Calculations on ZnHgCdMgS₄ [Pm, #6] with r2SCAN meta-GGA (remark: doubtful) yield a hole mass (harmonic mean over directions) of 0.416 m_e. With GGA-PBEsol, we obtain for WNb₂CN₂ [Amm2, #38] a density of states within about 0.2 eV of the Fermi level of 0.184 states/eV per atom, a shear modulus (Hill average) of 231.4 GPa, a Young's modulus (Hill average) of 568.7 GPa, a Poisson's ratio (Hill average) of 0.229, a longitudinal speed of sound in a polycrystal of 7.842 km/s and a transverse speed of sound in a polycrystal of 4.651 km/s. With GGA-PBEsol, we obtain for Rb2PdO2 [Cmc21] a transverse speed of sound in a polycrystal of 1.743 km/s and an elastic Debye temperature of 223.1 K. Calculations on L10 PdPt with r2SCAN meta-GGA yield a resistivity times mean free path, ρλ (in the basal plane) of 4.257 10⁻¹⁶ Ω m² and a resistivity times mean free path, ρλ (along c) of 4.521 10⁻¹⁶ Ω m². Calculations on alpha-tungsten(VI) chloride with r2SCAN+D3(BJ) yield a volume of 25.6 Å³ per atom. Experimentally, WCl6 (R-3) has a volume of 25.50 Å³/atom (diffraction). With GGA-PBEsol, we obtain for SnNi [Pm-3m, #221] a volume of 15.7 Å³ per atom. In the lab, SnNi (P63/mmc) shows a volume of 18.18 Å³/atom (diffraction). Calculations on Al₄SrBaS₄Se₄ [C222, #21] (at a pressure of 6 GPa) with GGA-PBEsol yield a lowest optical phonon at the zone centre (negative if imaginary) of 17.80 cm⁻¹, a mean electronic relative permittivity of 5.745 and a long-wavelength refractive index (mean over directions) of 2.397. Calculations on Zn₃Cd₃SeTe₅ [P3m1, #156] (uniaxial [0001] strain of +1%) with PET-MAD-S 1.6+D3(BJ) (machine-learned potential) yield a lowest optical phonon at the zone centre (negative if imaginary) of 20.69 cm⁻¹. With HSE06 hybrid DFT, we obtain for Zn₂Ni₂NbTi [P-3m1, #164] (at a pressure of 10 GPa) a density of states within about 0.2 eV of the Fermi level of 0.338 states/eV per atom. With HSE06 hybrid DFT, we obtain for B2 nickel monoaluminide [Pm-3m, #221] (uniaxial [110] strain of -2%) (remark: without LO-TO splitting) a highest zone-center phonon frequency of 307 cm⁻¹. With r2SCAN+rVV10, we obtain for Zn₂ScSbO₆ [R3, #146] a formation energy of -2.24 eV per atom. With MS-B86bl, we obtain for orthorhombic SnTi₃ a density of states within about 0.2 eV of the Fermi level of 0.965 states/eV per atom. Calculations on SrB₂HfO₆ [R-3c, #167] with GGA-PBEsol yield a formation energy of -3.01 eV per atom. With rMS-RPBEl, we obtain for PdNiVTi₅ [Pmm2, #25] (+4.5% (100) biaxial strain) a volume of 16.0 Å³ per atom. With MACE-MPA-0 (machine-learned potential), we obtain for CrMo₃ [Immm, #71] a formation energy of 0.08 eV per atom. Calculations on InGa2AsSb2 [P3m1] (-3.6% biaxial strain in the (0001) plane) with r2SCAN meta-GGA yield a volume of 27.4 Å³ per atom. With r2SCAN meta-GGA, we obtain for calcite-type gallium orthoborate [R-3c, #167] an elastic constant C44 of 95.83 GPa, a highest zone-centre vibration of the computed cell of 1237 cm⁻¹, a Poisson's ratio (Hill average) of 0.267, a longitudinal speed of sound in a polycrystal of 8.641 km/s, a transverse speed of sound in a polycrystal of 4.870 km/s and an elastic Debye temperature of 786.8 K. With HSE06+BSE, we obtain for Rb₃ClBr₂ [Immm, #71] a refractive index at 589 nm with excitons of 1.746. With GGA-PBEsol, we obtain for LuAlO3 [R32] (remark: without LO-TO splitting) a highest zone-center phonon frequency of 690 cm⁻¹. With HSE06 hybrid DFT, we obtain for Ga₂Cu₂ScLa [P-3m1, #164] (at a pressure of 3 GPa) (remark: without LO-TO splitting) a highest zone-center phonon frequency of 240 cm⁻¹. With GGA-PBEsol, we obtain for GaAlNP [P3m1] (+4.5% uniaxial strain along [0001]) an energy relative to the unstrained cell of 21.93 meV/atom and a uniaxial stress, positive in tension of 9.636 GPa. Calculations on In₅GaP₅Bi [Pmm2, #25] with PET-MAD-S 1.6 (machine-learned potential) (remark: without LO-TO splitting) yield a highest zone-center phonon frequency of 338 cm⁻¹. With r2SCAN meta-GGA, we obtain for SnCaSeO₆ [P312, #149] a lowest optical phonon at the zone centre (negative if imaginary) of 130.6 cm⁻¹, a mean electronic relative permittivity of 3.440, a long-wavelength refractive index (mean over directions) of 1.855 and a birefringence (extraordinary less ordinary index) of -0.182. With r2SCAN meta-GGA, we obtain for B11 AuTi (+2.25% shear deformation between [110] and [001]) (remark: without LO-TO splitting) a highest zone-center phonon frequency of 290 cm⁻¹. With PET-OMAD-S (machine-learned potential), we obtain for MoCaS₄ [I4₁/a, #88] a shear modulus (Hill average) of 14.75 GPa, a Young's modulus (Hill average) of 39.61 GPa, an elastic constant C11 of 67.49 GPa, an elastic constant C12 of 32.80 GPa, an elastic constant C13 of 32.34 GPa and an elastic constant C33 of 51.79 GPa. Calculations on SnPdBaSi₂ [I4mm, #107] with r2SCAN meta-GGA yield a density of states within about 0.2 eV of the Fermi level of 0.348 states/eV per atom. With HSE06 hybrid DFT, we obtain for TiVWC₃ [P-6, #174] a lowest optical phonon at the zone centre (negative if imaginary) of 161.0 cm⁻¹. Calculations on InGa6As5Sb2 [Imm2] (-2% biaxial strain in the (001) plane) with GGA-PBEsol (remark: without LO-TO splitting) yield a highest zone-center phonon frequency of 267 cm⁻¹. With r2SCAN+rVV10, we obtain for Mo₂SSeTe₂ [R3m, #160] (+2.4% (0001) biaxial strain, out-of-plane dimension fixed) (remark: without LO-TO splitting) a highest zone-center phonon frequency of 398 cm⁻¹. Calculations on Ta₂La₄Na₂S₁₁O [P1, #1] (at a pressure of 3 GPa) with revPBE0 yield a calculated band gap of 2.91 eV. Calculations on CoKTe₂ [R3m, #160] with r2SCAN+rVV10 (remark: doubtful) yield a hole mass (harmonic mean over directions) of 0.553 m_e. Calculations on ZnInAsSe [R3m] with optB88-vdW yield a lowest optical phonon at the zone centre (negative if imaginary) of 56.11 cm⁻¹.